- rhombohedral Sn2NiCu3Ag2 [R3m], under an applied pressure of 4.5 GPa: r²SCAN volume 15.0 Å³ per atom
- Sr2ZrHfO6 [Pmm2]: SevenNet-0+D3(BJ) (machine-learned potential) shear modulus (Hill average) 72.77 GPa, Young's modulus (Hill average) 188.9 GPa
- tetragonal sodium bismuth disulfide [P4/mmm]: GGA-PBE volume 23.3 Å³ per atom
- hexagonal tungsten mononitride [P6_3/mmc]: GGA-PBEsol volume 10.0 Å³ per atom [lab value: WN (P-6m2): volume 10.23 Å³/atom (diffraction)]
- orthorhombic MnCaAsBr [Pmm2]: GGA-PBEsol (remark: not the ground state) volume 23.5 Å³ per atom
- hexagonal boron antimonide [P-6m2]: rev-vdW-DF2 density 4.805 g/cm³, mean distance to the nearest neighbour 2.157 Å, lattice constant a 3.736 Å, lattice constant c 7.580 Å, mean distance from the Sb site to its 3 nearest neighbours 2.157 Å
- rhombohedral Mg2GeSiO6 [R3], -3.6% (0001) biaxial strain: HSE06@PBE computed smallest direct gap 7.238 eV
- orthorhombic TaTiSn2O6 [Pmm2], +2% (001) biaxial strain: r²SCAN density of states within about 0.2 eV of the Fermi level 0.343 states/eV per atom, energy relative to the unstrained cell 6.248 meV/atom, mean in-plane stress, positive in tension 4.034 GPa
- monoclinic Lu2YLaO6 [Pm], -1% strain applied along the [100] axis: revTPSS energy relative to the unstrained cell 2.966 meV/atom, uniaxial stress, positive in tension -1.671 GPa
- AlIn3As4 [P-43m], +3% shear strain between [110] and [001]: HSE (remark: doubtful: the step to a band edge, which was taken from another method's bands, may not hold here) computed smallest direct gap 0.701 eV
- CdPbP2 [R3m]: PET-MAD-S 1.6 (machine-learned potential) volume 27.2 Å³ per atom
- TlInBi2 [P4/mmm]: GGA-PBE bulk modulus 38 GPa
- cubic AlCd [Pm-3m]: DFT-LDA density of states within about 0.2 eV of the Fermi level 0.416 states/eV per atom
- monoclinic TiCaCl5 [C2/c], -0.75% strain applied along the [001] axis: GGA-PBEsol net magnetic moment 0.14 μB per atom
- monoclinic Al3GaN2P2 [Pm]: GGA-PBE (remark: doubtful) mean electronic relative permittivity 7.930, long-wavelength refractive index (mean over directions) 2.816
- Mn6AlBSb [P-6], spins ferromagnetic: GGA-PBE net magnetic moment 1.18 μB per atom
- 1T-platinum(IV) selenide [P-3m1]: DFT-LDA (remark: without LO-TO splitting) highest zone-center phonon frequency 225 cm⁻¹
- Cu7Zn [P2/m]: GGA-PBE density of states within about 0.2 eV of the Fermi level 0.316 states/eV per atom
- 1T-HfS2 [P-3m1], +1% uniaxial strain along [1-100]: PBE+D3(BJ) lattice constant a 3.632 Å, lattice constant c 5.758 Å, density 6.162 g/cm³, mean distance to the nearest neighbour 2.541 Å, shortest distance from Hf to its first shell of neighbours 2.541 Å, longest distance from Hf to its first shell of neighbours 2.549 Å [lab value: unstrained HfS2 (CdI2 type, P-3m1): a = 3.635 Å; unstrained HfS2 (hexagonal, P-3m1): density 6.03 g/cm³ (theoretical density)]
- SiGe5P8 [Pm]: r²SCAN formation energy 0.21 eV per atom
- wurtzite InP [P63mc], +2.25% shear strain between [11-20] and [1-100]: GGA-PBE mean distance to the nearest neighbour 2.572 Å, shortest distance from P to its first shell of neighbours 2.572 Å, longest distance from P to its first shell of neighbours 2.586 Å
- trigonal PdCo [P3m1]: GGA-PBE net magnetic moment 1.09 μB per atom [lab value: PdCo (alloy, Fm-3m): saturation moment per atom 1.165 μB (magnetic induction)]
- HfZrSe4, sheet, +3% biaxial strain in its plane: HSE06@PBE computed smallest direct gap 1.776 eV
- cubic Al4SbP3 [P-43m], +2% strain applied along the [001] axis: GGA-PBEsol volume 22.6 Å³ per atom
- trigonal PbSi3C4 [P3m1]: GW (G₀W₀@PBE) computed band gap 1.31 eV
- gallium mononitride, -2.4% strain applied along the [1-100] axis: PET-OMAD-S (machine-learned potential) lowest optical phonon at the zone centre (negative if imaginary) 129.3 cm⁻¹
- orthorhombic GaIn3 [Cmmm], under an applied pressure of 3 GPa: DFT-LDA (remark: without LO-TO splitting) highest zone-center phonon frequency 143 cm⁻¹
- hexagonal molybdenum [P6_3/mmc]: DFT-LDA volume 15.4 Å³ per atom [lab value: Mo (Im-3m): volume 15.59 Å³/atom (diffraction)]
- cubic ruthenium ditelluride [Pa-3], +3% (001) biaxial strain: B3LYP (remark: doubtful: the step to a band edge, which was taken from another method's bands, may not hold here) computed band gap 1.37 eV [lab value: unstrained RuTe2 (Pa-3): band gap 0.39 eV (single crystal, optical absorption)]
- hexagonal titanium monoarsenide [P6_3/mmc]: GGA-PBEsol density 5.989 g/cm³, mean distance to the nearest neighbour 2.577 Å, lattice constant a 3.492 Å, lattice constant c 12.89 Å, mean distance from the As site to its 6 nearest neighbours 2.581 Å [lab value: a = 3.642, c = 12.064 Å (α, TiAs type, 298 K)]
- rhombohedral germanium(II) selenide [R3m]: DFT-LDA shear modulus (Hill average) 37.79 GPa, Young's modulus (Hill average) 92.31 GPa, elastic constant C11 128.3 GPa, elastic constant C12 26.84 GPa, elastic constant C13 35.01 GPa
- monoclinic Sn2GeSi3N8 [Pm], -1.2% strain applied along the [001] axis: SevenNet-0 (machine-learned potential) volume 12.9 Å³ per atom